At the GW (G0W0@PBE) level, 2H delafossite InCuO₂ (pressure: 3 GPa) shows a theoretical lowest direct band-gap energy E_dir of 1.829 eV.
At the PBE0@PBE level, 4H-SiC (-1% isotropic strain within the (112̄0) plane) shows a theoretical lowest direct band-gap energy E_dir of 5.094 eV. In the lab, unstrained SiC (cubic, F-43m) shows a smallest direct gap of 6.0 eV (300 K).
At the HSE06@PBE level, Ba2ZrSnO6 (space group P4/mmm) (+1.5% biaxial strain in the (100) plane) shows a theoretical lowest direct band-gap energy E_dir of 3.971 eV. In the lab, unstrained BaZr0.5Sn0.5O3 (alloy, Pm-3m) shows a band gap of 4.2 eV (UV-vis diffuse reflectance at room temperature).
According to PBEsol0, orthorhombic ordered CdS₀.₇₅Se₀.₂₅ (space group Pmm2) (+1.6% isotropic strain within the (001) plane) has a theoretical lowest direct band-gap energy E_dir of 2.156 eV.
At the DFT-PBEsol level, rhombohedral SrPbSe₂ (space group R3̄m) (keeping the CaPbSe₂ lattice) shows a theoretical lowest direct band-gap energy E_dir of 1.323 eV.
According to PBEsol0, wurtzite GaAs (space group P63mc) (-1.2% biaxial strain in the (0001) plane) has a theoretical lowest direct band-gap energy E_dir of 1.767 eV. Measurements on unstrained GaAs (F-43m) find a band gap of 1.42 eV (300 K, bulk).
According to DFT-PBE, alpha-NaOH (space group Cmcm) (pressure: 3 GPa) has a theoretical lowest direct band-gap energy E_dir of 3.226 eV.
According to GW (G0W0@PBE), hexagonal WSTe (space group P6₃mc) has a theoretical lowest direct band-gap energy E_dir of 1.884 eV.
According to HSE06@PBE, NaLiTaNbO6 (space group R3) (-0.75% biaxial strain in the (0001) plane) has a theoretical lowest direct band-gap energy E_dir of 5.120 eV.
According to DFT-PBEsol, orthorhombic Pb₂ZrSnO₆ (space group Pmm2) ((010) biaxial strain, ε∥ = +3.6%, ε⊥ = 0) has a theoretical lowest direct band-gap energy E_dir of 1.869 eV.
At the PBE+rVV10L level, monoclinic WSSe (space group Pm) shows a theoretical lowest direct band-gap energy E_dir of 1.144 eV. As measured, WSSe (alloy, P63/mmc) has an optical gap of 1.77 eV (1 layer, micro-photoluminescence peak).
At the HSE06@PBE level, trigonal ordered Cd₀.₂₅Zn₀.₇₅Se₀.₂₅Te₀.₇₅ (space group P3m1) (pressure: 3 GPa) shows a theoretical lowest direct band-gap energy E_dir of 1.066 eV.
According to HSE06@PBE, monoclinic CsLuC₂O₆ (space group C2/c) has a theoretical lowest direct band-gap energy E_dir of 6.739 eV.
At the GLLB-SC level, orthorhombic ordered Hf₀.₇₅Zr₀.₂₅O₂ (space group Amm2) shows a theoretical lowest direct band-gap energy E_dir of 7.775 eV.
According to PBE0, TiSiC2 (space group P3m1) (+2% biaxial strain in the (0001) plane) has a theoretical lowest direct band-gap energy E_dir of 2.398 eV.
According to PBE+D3, trigonal PbCdTe₂ (space group P3m1) has a theoretical lowest direct band-gap energy E_dir of 1.335 eV.
At the rSCAN level, Ga2PAs (space group C2/m) shows a theoretical lowest direct band-gap energy E_dir of 0.963 eV. In the lab, GaP0.5As0.5 (alloy, F-43m) shows a smallest direct gap of 2.04 eV (polycrystal, 1e+17 carriers per cm³, 300 K, electroreflectance).
At the DFT-PBE level, Nb2O5 (space group Pmm2) (+4.5% biaxial strain in the (001) plane, other dimensions held) shows a theoretical lowest direct band-gap energy E_dir of 1.673 eV. As measured, unstrained Nb2O5 (orthorhombic, Pbam) has a band gap of 3.5 eV.
According to DFT (LDA), CdSnF6 (space group R-3) (+4.5% biaxial strain in the (0001) plane) (remark: doubtful: it relaxed to a cell whose proportions differ from the given one's by over 8%) has a theoretical lowest direct band-gap energy E_dir of 3.671 eV.
At the DFT-HSE06 level, tetragonal ordered Sc₀.₅In₀.₅N (space group P4/mmm) (-1.5% [100] uniaxial strain) shows a theoretical lowest direct band-gap energy E_dir of 2.085 eV.
According to WC, cubic Sr₂GaVO₆ (space group Fm3̄m) has a theoretical lowest direct band-gap energy E_dir of 1.542 eV.
According to DFT-HSE06, orthorhombic LiCuS₂ (space group Pnnm) (-1.5% isotropic strain within the (010) plane) has a theoretical lowest direct band-gap energy E_dir of 1.779 eV.
According to HSE03, cubic ordered Ba₀.₅Sr₀.₅TiO₃ (space group Fm3̄m) has a theoretical lowest direct band-gap energy E_dir of 2.941 eV. Measurements on Ba0.5Sr0.5TiO3 (alloy, Pm-3m) find a smallest direct gap of 3.96 eV (film, optical transmittance).
According to B3LYP, monoclinic ordered Sb₂S₁.₅Se₁.₅ (space group P2/m) has a theoretical lowest direct band-gap energy E_dir of 0.908 eV. When Sb2S1.5Se1.5 (alloy, Pnma) is measured, the band gap is 1.33 eV (nanostructure, optical absorption).